Computed values

| crystal | symmetry | method | result | measured |
|---|---|---|---|---|
| In₂VBr₄ | Pbam | DFT-HSE06 | computed smallest direct gap 1.42 eV | - |
| BYNO | C2/m | DFT-HSE06 | computed smallest direct gap 4.61 eV; bandgap calculated with spin–orbit coupling (SOC) 4.60 eV | Ba2YNbO6 (Fm-3m): band gap = 3.8 eV (powder, diffuse reflectance) |